Cu₂InGaSe₂S₂ (space group Fmm2), [010] axis strained uniaxially by -1.5% / SevenNet-0 (machine-learned potential) (remark: without LO-TO splitting) / highest zone-center phonon frequency: 282 cm⁻¹
alpha-TeO2 (space group P41212) / HISS / computed band gap: 4.76 eV [experiment: band gap 3.58 eV (powder, 295 K, diffuse reflectance)]
InVO₄ (space group Cmcm) / DD-r2SCANH / computed band gap: 5.88 eV
W₂IrCu (space group I4/mmm) / vdW-DF-cx / formation energy: 0.14 eV per atom
B7N4P3 (space group I-4m2) / PET-OMAD-S (machine-learned potential) / bulk modulus: 250 GPa
TiNb (space group Fd-3m) / DFT (PBEsol) / volume: 17.0 Å³ per atom
Na₂Mg₂AsBi (space group P4mm) / DFT (PBEsol) / volume: 25.6 Å³ per atom
Ni₂B (space group I4/mcm) / DFT (PBEsol) (remark: without LO-TO splitting) / highest zone-center phonon frequency: 500 cm⁻¹
Ge₃Si₃C₂ (space group Pmm2) / SevenNet-0 (machine-learned potential) (remark: doubtful: it relaxed to a cell whose proportions differ from the given one's by over 8%) / lowest optical phonon at the zone centre (negative if imaginary): 88.07 cm⁻¹
TiIr₅ (space group Cmmm) / PBEsol+SOC / density of states within about 0.2 eV of the Fermi level: 0.842 states/eV per atom
LaScRh (space group P4/nmm) / DFT (PBEsol) / density of states within about 0.2 eV of the Fermi level: 1.185 states/eV per atom / Drude plasma energy (mean over directions): 4.073 eV / Drude plasma energy (in the basal plane): 3.540 eV / Drude plasma energy (along c): 4.971 eV / resistivity times mean free path, ρλ (mean over directions): 10.79 10⁻¹⁶ Ω m² / resistivity times mean free path, ρλ (in the basal plane): 12.83 10⁻¹⁶ Ω m²
Ca₃Zn₅O₈ (space group P3m1) / PET-MAD-S 1.6 (machine-learned potential) / shear modulus (Hill average): 20.60 GPa / Young's modulus (Hill average): 58.17 GPa / elastic constant C11: 152.4 GPa / elastic constant C12: 92.63 GPa / elastic constant C13: 89.10 GPa / elastic constant C33: 147.5 GPa
Hf₂CS (space group R-3m), constrained to the Hf₂CSe lattice / DFT (PBEsol) / computed band gap: 0.00 eV
ZnIn₂SiO₆ (space group R-3) / DFT (PBEsol) / bulk modulus: 163 GPa
Hf₃SnO₈ (space group I-42m) / DFT (PBEsol) (remark: doubtful: the cell and its end members may not have kept one structure) / energy of mixing from HfO2 and SnO2 in the P42/nmc structure: -11.15 meV/atom
In7PAs6 (space group R3m), at 2 GPa / DFT (PBEsol) (remark: without LO-TO splitting) / highest zone-center phonon frequency: 321 cm⁻¹
Li₆PO₅I (space group F-43m) / SevenNet-0+D3(BJ) (machine-learned potential) / volume: 11.4 Å³ per atom
V₃Cr (space group Fm-3m) / RPA@r2SCAN / energy of mixing from V and Cr in the Im-3m structure: -47.81 meV/atom
Hf₃RuCd₂ (space group P4/mmm) / r2SCAN-L / density of states within about 0.2 eV of the Fermi level: 0.687 states/eV per atom
Sn₃InN (space group Pm-3m) / MACE-MPA-0 (machine-learned potential) / longitudinal speed of sound in a polycrystal: 2.422 km/s / transverse speed of sound in a polycrystal: 0.585 km/s / elastic Debye temperature: 68.88 K
KRbNaBiF₆ (space group F-43m) / DFT (PBEsol) / formation energy: -2.61 eV per atom
Mg2AsP7 (space group P1), -1% biaxial strain in the (001) plane / HSE06 hybrid DFT / computed smallest direct gap: 1.194 eV / energy relative to the unstrained cell: 1.508 meV/atom / mean in-plane stress, positive in tension: -1.216 GPa
PbCd4Se5 (space group Imm2), +1.8% shear strain between [100] and [010] / HSE06 hybrid DFT / mean distance to the nearest neighbour: 2.687 Å / shortest distance from Cd to its first shell of neighbours: 2.653 Å / longest distance from Cd to its first shell of neighbours: 2.714 Å
Ag5InF8 (space group I-4) / DFT (PBEsol) (remark: without LO-TO splitting) / highest zone-center phonon frequency: 403 cm⁻¹
chalcopyrite AgAlSe₂, [100] axis strained uniaxially by -2% / r2SCAN meta-GGA / lowest optical phonon at the zone centre (negative if imaginary): 25.82 cm⁻¹ / mean electronic relative permittivity: 6.112 / long-wavelength refractive index (mean over directions): 2.472 [experiment: unstrained AgAlSe2 (chalcopyrite, I-42d): refractive index 2.47]
Ta₂SiP (space group P4mm) / r2SCAN meta-GGA / resistivity from phonons at 300 K (in the basal plane): 22.39 μΩ cm / electron-phonon coupling constant λ: 0.537 / electrons' mean free path at 300 K: 5.105 nm
Y₂AsBi (space group P4/nmm) / HISS (remark: without LO-TO splitting) / highest zone-center phonon frequency: 260 cm⁻¹
Pt₃Rh (space group Pm-3m) / r2SCAN meta-GGA / density: 19.18 g/cm³ / mean distance to the nearest neighbour: 2.762 Å / lattice constant a: 3.906 Å / mean distance from the Pt site to its 12 nearest neighbours: 2.762 Å
CuAu-ordered GaAlAs₂, ε_biax = -1.5% in the (100) plane / DFT-LDA / volume: 22.1 Å³ per atom
BaSeSO₆ (space group R3), ε_biax = +1.6% in the (0001) plane / PET-OMAD-S+D3(BJ) (machine-learned potential) / volume: 22.8 Å³ per atom
CuSn₂ (space group Fm-3m) / r2SCAN meta-GGA / longitudinal speed of sound in a polycrystal: 3.447 km/s / transverse speed of sound in a polycrystal: 1.307 km/s / elastic Debye temperature: 157.2 K
KGeSb (space group P6₃mc) / HSE06 hybrid DFT / computed smallest direct gap: 0.781 eV